## Fe4CoSn (space group P4/mmm)
DFT-LDA results
magnetic moment per atom: 1.74 μ_B/atom

## TiV2CN2 (space group P3m1), on the lattice of TiW2CN2
DFT (PBEsol) results
magnetic moment per atom: 0.17 μ_B/atom

## Ca2ZrMnO6 (space group Fm-3m)
DFT (PBEsol) results
remark: not the ground state
magnetic moment per atom: 0.30 μ_B/atom

## EuSi2 (space group I4/mmm)
DFT (r2SCAN) results
magnetic moment per atom: 2.27 μ_B/atom

## zircon dysprosium vanadate
PBEsol+SOC results
magnetic moment per atom: 0.82 μ_B/atom

## Fe2AlB2 MAB phase
DFT (PBEsol) results
remark: doubtful: it relaxed to a cell whose proportions differ from the given one's by over 8%
magnetic moment per atom: 0.47 μ_B/atom
measured: saturation moment per atom = 0.48 μB (2 K, saturation magnetisation)

## Na3MnH6 (space group R-3), -2.4% biaxial strain in the (11-20) plane
TASK results
magnetic moment per atom: 0.40 μ_B/atom

## Mn3Pb (space group Fm-3m), on the lattice of Mn3Ge
hybrid DFT (HSE06) results
magnetic moment per atom: 2.98 μ_B/atom

## Cr2PtAu5 (space group I4/mmm)
DFT (r2SCAN) results
magnetic moment per atom: 1.12 μ_B/atom

## CrCu3 (space group Fm-3m)
AM05 results
remark: not the ground state
magnetic moment per atom: 0.86 μ_B/atom

## Co4Zn (space group I4/m), at 8 GPa
DFT (PBEsol) results
magnetic moment per atom: 1.15 μ_B/atom

## Mn2Fe2PdCo (space group P2/m)
vdW-DF-cx results
magnetic moment per atom: 2.33 μ_B/atom